Computed values

Within PBE+D3(BJ), B5P6Sb in No. 38 is found to have a formation enthalpy of 0.4 eV atom⁻¹.
AlGa2InSb4 in No. 1 (P1 ordering, 56% unlike pairs) was studied in rSCAN (remark: doubtful: it includes the strain energy of another functional's geometry), where its formation enthalpy equals -0.2 eV atom⁻¹.
Within MS2, AlInO3 in No. 221 is found to have a formation enthalpy of -2.1 eV atom⁻¹.
Within r²SCAN, HgPbSSe in No. 123 is found to have a formation enthalpy of -0.3 eV atom⁻¹.
Within GGA-PBE, fluorite-type O2Sn in No. 225 is found to have a formation enthalpy of -1.3 eV atom⁻¹. Experimentally, O2Sn (tetragonal, P42/mnm) has a formation enthalpy of -581 kJ/mol (293 K).
Within GGA-PBEsol, C3N3NbTi5 in No. 156 (remark: doubtful: it includes the strain energy of another functional's geometry) is found to have a formation enthalpy of -1.4 eV atom⁻¹.
Within WC, AlN2Ti in No. 115 is found to have a formation enthalpy of -1.3 eV atom⁻¹.
Al8S2Se3Te3 in No. 6 was studied in PET-MAD-S 1.6+D3(BJ) (machine-learned potential), where its formation enthalpy equals -0.7 eV atom⁻¹.
CoNiPd2Si2Ti2 in No. 6 was studied in GGA-PBEsol, where its formation enthalpy equals -0.5 eV atom⁻¹.
C7GePb6 in No. 160 was studied in optB88-vdW, where its formation enthalpy equals 1.2 eV atom⁻¹.
Within GGA-PBEsol, CoFe3Ni4Pt4 in No. 25 (remark: doubtful: it includes the strain energy of another functional's geometry) is found to have a formation enthalpy of -0.1 eV atom⁻¹.
Within optB86b-vdW, Si2Sn2Sr in No. 164 is found to have a formation enthalpy of -0.1 eV atom⁻¹.
Within DFT-LDA, Ge3Ni3PdSi in No. 6 is found to have a formation enthalpy of -0.4 eV atom⁻¹.
Ga5InN6 in No. 10 was studied in PET-MAD-S 1.6 (machine-learned potential), where its formation enthalpy equals -0.1 eV atom⁻¹.
Within revTPSS, InLaSeTe in No. 160 (remark: doubtful: it includes the strain energy of another functional's geometry) is found to have a formation enthalpy of -1.2 eV atom⁻¹.
Within GGA-PBEsol, BaBiPt in No. 198 is found to have a formation enthalpy of -0.7 eV atom⁻¹.
gamma-CsPbI3 in Pnma was studied in GGA-PBE, where its formation enthalpy equals -1.2 eV atom⁻¹. Measurements on it find a formation enthalpy of -538.9 kJ/mol (solution calorimetry in DMSO).
Within r²SCAN, Au2Ag7Sn3 in Amm2 is found to have a formation enthalpy of 0.1 eV atom⁻¹.
Within PBE+D3(BJ), HgO4S in No. 216 is found to have a formation enthalpy of -0.9 eV atom⁻¹. As measured, HgO4S (Pmn21) has a formation enthalpy of -707.5 kJ/mol (298 K).
moncheite (PtTe2) was studied in GGA-PBEsol, where its formation enthalpy equals -0.4 eV atom⁻¹. As measured, it has a formation enthalpy of -81 kJ/mol (powder, 298.15 K, calorimetry).
Co3Fe5 in No. 65 was studied in LAK (remark: doubtful: it includes the strain energy of another functional's geometry), where its formation enthalpy equals -0.1 eV atom⁻¹.
Within GGA-PBEsol, Ba4TeSe3 in Pm-3m is found to have a formation enthalpy of -1.9 eV atom⁻¹.
MgO2Zn in No. 65 was studied in GGA-PBEsol, where its formation enthalpy equals -2.1 eV atom⁻¹.
Within GGA-PBEsol, Ge7Sn in No. 156 is found to have a formation enthalpy of 0.0 eV atom⁻¹.